We ran r2SCAN meta-GGA on the (0001) surface of Mg3Ni4Al2 (space group P-3m1) and found that its workfunction is 3.29 eV.

When the (210) surface of ScNiP (space group Pnma) (no spin) is calculated with r2SCAN meta-GGA, the specific surface energy is 1.40 J/m^2.

Measurements on TaSe2 (P63/mmc) find a plasma energy of 0.746 eV (along c, from the spectral weight below 2,000 cm⁻¹, by infrared reflectivity, on a single crystal). We ran r2SCAN+rVV10, from the optical spectrum on 4H(a)-tantalum diselenide and found that its ħω_p (Drude) is 2.07 eV.

We ran r2SCAN+U on Ag2V2O7 (space group C2/c) and found that its E_f is -1.54 eV/atom.

We ran derived from AMSET without the carriers' screening of phonons (r2SCAN's bands fitted to HSE06's, with spin-orbit coupling), and from the phonons' Boltzmann equation (r2SCAN+rVV10) on rhombohedral ZrSnO₃ (space group R3̄, no. 148) and found that its peak p-type ZT at 900 K with the lattice thermal conductivity scaled from 300 K is 0.060.

As measured, ZnS0.5Te0.5 (alloy) has a band gap of 2.36 eV. When tetragonal Zn₂TeS (space group I4̄2d, no. 122) is calculated with HSE06 hybrid DFT, the calculated band gap Eg is 2.42 eV.

When Rb2SnAs2 (space group Ibam) is calculated with r2SCAN+rVV10, the K0 is 21 GPa.

As measured, ZrPdSn (F-43m) has a volume of 21.05 Å³/atom (diffraction). We ran r2SCAN meta-GGA on ZrPdSn (space group F-43m) and found that its mean atomic volume is 21.4 A^3/atom.